DFT results

According to SevenNet-0 (machine-learned potential), Ca2BiNbO6 [No. 12] has a volume of 14.4 Å³/atom. According to DFT-PBEsol, Ba2Ir2Al7Tl [P2/m] has a volume of 21.7 Å³/atom. At the SevenNet-l3i5 (machine-learned potential) level, Hf2InTe4 [No. 10] (+3% [010] uniaxial strain) shows a volume of 35.2 Å³/atom. According to PET-OMat-S (machine-learned potential), β-MoGe2 [I4/mmm] (+3% uniaxial strain along [100]) has a volume of 15.6 Å³/atom. Experimentally, unstrained MoGe2 (Pnma) has a volume of 15.65 Å³/atom (diffraction). According to DFT-HSE06, cubic perovskite CsMgF3 (initial structure: P4/mbm) has a volume of 14.9 Å³/atom. According to DFT-r2SCAN, TiRu4Al3 [Fmmm] has a volume of 13.6 Å³/atom. According to rVV10, C4N5S3 [No. 2] (external pressure of 3 GPa) has a volume of 12.2 Å³/atom. In experiments on C4N5S3 (P-1) at ambient pressure, the volume is 14.26 Å³/atom (293 K, diffraction). At the vdW-DF-cx level, C10H10Cl2HgN6O2 [No. 2] shows a volume of 10.7 Å³/atom. In the lab, it shows a volume of 11.54 Å³/atom (298 K, diffraction). At the PET-OMat-S+D3(BJ) (machine-learned potential) level, C4H3F2N [No. 61] shows a volume of 11.1 Å³/atom. Experiment gives it a volume of 10.40 Å³/atom (120 K, diffraction). At the DFT-r2SCAN level, Mg2Sc2Li [I4/mmm] (+1% biaxial strain in the (100) plane) shows a volume of 22.5 Å³/atom. At the PET-MAD-S 1.6 (machine-learned potential) level, ordered Sr0.5Ca0.5As2 [No. 12] shows a volume of 24.9 Å³/atom. According to DFT-HSE06, SbInO3 [No. 62] has a volume of 13.4 Å³/atom. According to DFT-PBEsol, Ga5N4P [No. 119] (biaxially strained by +0.5% in the (001) plane) has a volume of 12.9 Å³/atom. According to MACE-MPA-0 (machine-learned potential), Ba2PdNiSb2 [P-6m2] has a volume of 29.3 Å³/atom. According to DFT-PBEsol, Hf3Zr3GaBi2 [No. 189] (biaxially strained by +4.5% in the (11-20) plane) has a volume of 22.9 Å³/atom. At the DFT-HSE06 level, Sc8ZrN6 [No. 148] (external pressure of 3 GPa) shows a volume of 13.8 Å³/atom. According to DFT-PBEsol, In2Ga3Al3N8 [P3m1] has a volume of 12.0 Å³/atom. At the DFT-PBEsol level, KBi2NbS6 [C2/m] shows a volume of 25.4 Å³/atom. At the DFT-PBEsol level, Hf2SnO [Fdd2] (at 6 GPa) shows a volume of 17.1 Å³/atom. According to WC, antiperovskite Ba3SnO [No. 221] has a volume of 31.5 Å³/atom. Experiment gives Ba3SnO (Pm-3m) a volume of 32.34 Å³/atom (diffraction). According to DFT-r2SCAN, Pt4SiGe3 [Pm] (+1% biaxial strain in the (100) plane) has a volume of 16.3 Å³/atom. At the PET-MAD-S 1.6 (machine-learned potential) level, Ga3AlNSb3 [No. 160] shows a volume of 24.6 Å³/atom. According to PET-OMAD-S (machine-learned potential), PbZrO3 [No. 11] (-1.2% [010] uniaxial strain) has a volume of 13.6 Å³/atom. As measured, unstrained PbZrO3 (Pbam) has a volume of 14.25 Å³/atom (300 K, diffraction). At the r²SCAN+rVV10 level, Mo3C [No. 62] shows a volume of 12.7 Å³/atom.